{"formula": "AgFeMo2O8 (010)", "sg": "#13", "xc": "r2SCAN+U", "ionization energy [eV]": 7.80}
{"formula": "Ga4BiAs3", "sg": "#215", "xc": "r2SCAN+rVV10", "volume [Å^3/atom]": 24.6}
{"formula": "Na3GeTe3", "sg": "#14", "xc": "DFT-HSE06", "calculated bandgap [eV]": 2.15}
{"formula": "CaSb2Te4", "sg": "#166", "case": "gap: HSE06, wavelength: 1550, height: 155", "xc": "MPB, on r2SCAN+rVV10 with the gap of HSE06", "minimum pitch between two waveguides at 1550 nm [nm]": 785}
{"formula": "Ca2TmNbO6", "sg": "Imm2", "case": "(100) surface", "xc": "DFT-r2SCAN", "remark": "perhaps lowered by a distortion", "γ_surf [J/m^2]": 0.93}
{"formula": "Mg2ZnO3", "sg": "Immm", "case": "temperature: 300, mass of: Zn, mass: 24.3", "xc": "Boltzmann equation in the hybrid HSE06, with Zn's mass set to 24.3", "wave-like tunneling fraction of κL at 300 K from the HSE06 Boltzmann transport equation with one element's atomic mass altered [%]": 3.07, "HSE06-BTE ratio of four-phonon to total scattering for heat-conducting modes at T = 300 K, with the mass of one atomic species altered [%]": 10.6, "MFP above which phonons carry half of the heat at 300 K (HSE06 Boltzmann transport, mass of one element altered) [nm]": 41.6, "a-axis lattice thermal conductivity at 300 K (BTE, HSE06, atomic mass of one element modified) [W/m·K]": 31.35, "κph,b (300 K, HSE06 BTE, modified mass for one atomic species) [W/m·K]": 26.77, "HSE06 phonon thermal conductivity in the c direction at 300 K from the Boltzmann transport equation with the mass of one atomic species changed [W/m·K]": 28.29}
{"formula": "rocksalt thorium monoarsenide", "xc": "DFT-r2SCAN", "net magnetization [μB per atom]": 0.00}
{"formula": "Cs2S3", "sg": "Cmc21", "xc": "r2SCAN+rVV10", "net magnetization [μB per atom]": 0.00}
{"formula": "YZr3Ir2", "sg": "Pmc21", "xc": "r2SCAN, for the best-conducting or the mean polarisation", "remark": "above a zero of ε1 at 1.07 eV that is too damped to count", "lowest plasmon energy for the most conductive or the average polarisation [eV]": 14.33}
{"formula": "Li4Sr3Ge2N6", "sg": "C2/m", "xc": "r2SCANh", "formation energy from the elements [eV/atom]": -0.73}
{"formula": "orthorhombic InS", "sg": "Pnnm", "xc": "r2SCAN, on the structure from HSEsol", "ion-clamped dielectric constant from the r2SCAN meta-GGA": 8.04}
{"formula": "ordered Ga0.75Al0.25Se", "sg": "#186", "xc": "HSE06 with independent particles", "independent-particle optical dielectric constant from the HSE06 band structure": 6.53, "α_HSE06(193 nm) [per μm]": 150.41}
{"formula": "HfH2S", "sg": "R3m", "xc": "r2SCAN+rVV10", "κph,a (300 K, r2SCAN BTE) [W/m·K]": 35.44, "b-axis lattice thermal conductivity at 300 K from the Boltzmann transport equation with r2SCAN [W/m·K]": 35.44, "lattice contribution to the c-axis thermal conductivity at 300 K from Boltzmann transport theory at the r2SCAN level [W/m·K]": 34.32, "Λ50 at 300 K (phonon BTE, r2SCAN) [nm]": 120.4, "directionally averaged lattice thermal conductivity κl at 300 K for a monoisotopic composition (Peierls–Boltzmann equation, r2SCAN) [W/m·K]": 36.02, "τ_4ph⁻¹/τ_tot⁻¹ for heat-carrying modes (r2SCAN-BTE, T = 300 K) [%]": 3.9}
{"formula": "ZrSn(BO3)2", "sg": "R-3", "xc": "r2SCANh", "high-frequency dielectric constant": 4.07, "lowest zone-center optical phonon frequency [cm-1]": -26, "maximum zone-center phonon frequency with LO-TO splitting [cm-1]": 1377}
{"formula": "HoRh3Si7", "sg": "#167", "xc": "r2SCAN, from the optical spectrum", "ωp,intra [eV]": 1.68}
{"formula": "ReOs3Si4", "sg": "R3", "xc": "the bands' velocities (r2SCAN, with PBEsol's spin-orbit correction)", "unscreened plasma frequency ωp from the r²SCAN functional [eV]": 2.26}
{"formula": "ScZr4N4", "sg": "#12", "xc": "DFT-r2SCAN", "logarithmic average phonon frequency ω_log in r2SCAN [meV]": 29.1, "intrinsic London penetration depth [nm]": 65, "intrinsic coherence length ξ0 from r²SCAN [nm]": 68, "spread of SC gap Δ(k) over the FS, r2SCAN [%]": 44, "λep⟨(ħω)²⟩ with the r²SCAN functional [meV²]": 917}
{"formula": "MnCo3", "sg": "#225", "xc": "DFT-r2SCAN", "net magnetization [μB per atom]": 2.27, "experimental value": "Co0.75Mn0.25 (alloy, Fm-3m): saturation moment per atom = 0.5 μB (magnetisation)"}
{"formula": "Bi4O4Se3", "sg": "#8", "xc": "DFT-r2SCAN", "formation energy from the elements [eV/atom]": -0.90}
{"formula": "ordered HgGeSb1.5P0.5", "sg": "#5", "xc": "r2SCAN+rVV10", "formation energy from the elements [eV/atom]": 0.09}
{"formula": "Er2CuSe", "sg": "#63", "xc": "DFT-r2SCAN", "mass per unit volume [g/cc]": 9.01, "signed distance to the hull of all other phases (positive above) [meV/atom]": 11, "electronic density of states at the Fermi level N(EF) [per eV per atom]": 0.46}
{"formula": "LiGdUF8", "sg": "#82", "xc": "r2SCAN+U", "remark": "the magnetic order is undecided", "maximum local moment m_max [μ_B]": 6.85, "saturation magnetisation μ_0M_s [T]": 0.37}
{"formula": "Fe2Co3 (105)", "sg": "#139", "xc": "DFT-r2SCAN", "γ_surf [J/m^2]": 2.67}
{"formula": "scheelite-type hafnium germanate", "xc": "r2SCAN with independent particles and HSE06's gap, at long wavelengths", "long-wavelength birefringence in the independent-particle approximation": 0.048, "long-wavelength refractive index (IPA)": 2.00}